crystal	symmetry	system	method	remark	result	measured
NaAlOSe	#25	-	PBE+D3(BJ)	-	density 3.147 g/cm³; mean distance to the nearest neighbour 2.140 Å; lattice constant a 3.037 Å; lattice constant b 3.838 Å; lattice constant c 6.560 Å; mean distance from the Na site to its 4 nearest neighbours 2.640 Å	-
SiGe2	#156	-	PBEsol	-	formation energy 0.01 eV per atom	-
lutetium aluminum oxide LuAlO3	#74	shear strain of +3% between the [100] and [010] directions	r2SCAN	-	calculated band gap 5.24 eV	-
EuCrC3	Pmma	-	PBE+U	-	volume 15.1 Å³ per atom	-
strontium titanium niobium oxide Sr2TiNbO6	#123	under uniaxial strain of +1.6% in the [001] direction	PBE	-	calculated band gap 0.00 eV	-
zirconium titanium oxide Zr3TiO8	#21	-0.75% (100) biaxial strain	PBEsol	-	energy relative to the unstrained cell 0.958 meV/atom; mean in-plane stress, positive in tension -1.342 GPa	-
hcp Ag	P63/mmc	-	PBEsol	-	density of states within about 0.2 eV of the Fermi level 0.285 states/eV per atom	-
IrCo2Ag intermetallic	#156	-	PBE	-	density of states within about 0.2 eV of the Fermi level 0.873 states/eV per atom; mean Fermi velocity 3.333 10⁵ m/s; spin polarisation near the Fermi level -16.67 %; largest spin moment on one atom 1.750 μB; Drude plasma energy (mean over directions) 5.403 eV; Drude plasma energy (in the basal plane) 6.107 eV	-
zinc-blende SiGe	-	-	HSE06	-	calculated smallest direct gap 2.610 eV	-
MgCdNF	P3m1	+3% biaxial strain in the (0001) plane	PBEsol	-	energy relative to the unstrained cell 8.578 meV/atom; mean in-plane stress, positive in tension 2.896 GPa	-
shandite (Ni3Pb2S2)	-	-	SevenNet-l3i5 (machine-learned potential)	-	volume 18.2 Å³ per atom	volume 17.51 Å³/atom (diffraction)
CoNiO4	-	sheet, +2% uniaxial strain along a shortest lattice vector	PW91	-	density of states within about 0.2 eV of the Fermi level 0.422 states/eV per atom; spin polarisation near the Fermi level -93.18 %; largest spin moment on one atom 0.756 μB	-
lithium hydride LiH	#225	under uniaxial strain of -1% in the [111] direction	LDA	-	lowest optical phonon at the zone centre (negative if imaginary) 661.9 cm⁻¹; mean electronic relative permittivity 5.031	unstrained LiH (NaCl type, Fm-3m): electronic permittivity 3.6 (infrared reflectivity oscillator fit)
platinum nickel phosphide Pt3Ni3P2	#115	-	PET-OMat-S (machine-learned potential)	-	lowest optical phonon at the zone centre (negative if imaginary) -114.9 cm⁻¹	-
B2 NiMn	#221	shear strain of +3% between the [001] and [110] directions	PBEsol	-	mean distance to the nearest neighbour 2.449 Å; shortest distance from Ni to its first shell of neighbours 2.449 Å; longest distance from Ni to its first shell of neighbours 2.519 Å	-
yttrium nickel silicide Y2NiSi3	#187	-	PBEsol	-	density 4.938 g/cm³; mean distance to the nearest neighbour 2.525 Å; lattice constant a 3.969 Å; lattice constant c 7.907 Å; mean distance from the Y site to its 12 nearest neighbours 3.026 Å	-
CsPbClBr2	#123	-	MACE-MPA-0+D3(BJ) (machine-learned potential)	-	volume 40.1 Å³ per atom	-
As4S3Te3	#160	-	MACE-MPA-0+D3(BJ) (machine-learned potential)	-	lowest optical phonon at the zone centre (negative if imaginary) 13.64 cm⁻¹	-
Ge3Ga2Te6	R3m	-	LDA	-	formation energy -0.15 eV per atom	-
GeSc4Te7	P-3m1	-	r2SCAN+rVV10	-	volume 29.5 Å³ per atom	-
4H-Ge	-	-	PW91	-	lowest optical phonon at the zone centre (negative if imaginary) 46.66 cm⁻¹	-
Ga2S2Te	#109	-	PBEsol	-	volume 25.5 Å³ per atom	-
rubidium manganese telluride Rb2MnTe2	#72	-	PBE	-	largest spin moment on one atom 4.222 μB	-
RhCo4Ag intermetallic	#174	+1.5% (10-10) biaxial strain	RPBE	-	density of states within about 0.2 eV of the Fermi level 0.914 states/eV per atom; spin polarisation near the Fermi level -68.90 %; largest spin moment on one atom 1.833 μB; mean in-plane stress, positive in tension 3.779 GPa	-
NaAgO	F-43m	+2% biaxial strain in the (001) plane	PET-MAD-S 1.6 (machine-learned potential)	-	energy relative to the unstrained cell 5.364 meV/atom; mean in-plane stress, positive in tension 2.853 GPa	-
Cd3PAs	#67	-	r2SCAN	-	volume 24.9 Å³ per atom	-
strontium aluminum hafnium oxide SrAl2HfO6	#121	fixed BaAl2HfO6 cell	r2SCAN	-	hole mass (harmonic mean over directions) 1.046 m_e	-
gallium aluminum nitride Ga3AlN4	#6	-	SevenNet-l3i5 (machine-learned potential)	-	shear modulus (Hill average) 98.80 GPa; Young's modulus (Hill average) 249.8 GPa; Poisson's ratio (Hill average) 0.264; Vickers hardness (empirical estimate) 14.92 GPa; longitudinal speed of sound in a polycrystal 7.629 km/s; transverse speed of sound in a polycrystal 4.319 km/s	-
molybdenum manganese boride Mo4Mn2B	#227	-	PBE	-	formation energy -0.01 eV per atom	-
Sr3MgNb2O9	P-3m1	-	r2SCAN	without LO-TO splitting	highest zone-center phonon 854 cm⁻¹	-
α-PbO2-type SnO2	#60	-	r2SCAN	-	lowest optical phonon at the zone centre (negative if imaginary) 145.0 cm⁻¹	-
W4S5Se3	#8	ordered, space group Cm, 45% unlike pairs	GW (G0W0@PBE)	-	calculated band gap 1.22 eV	-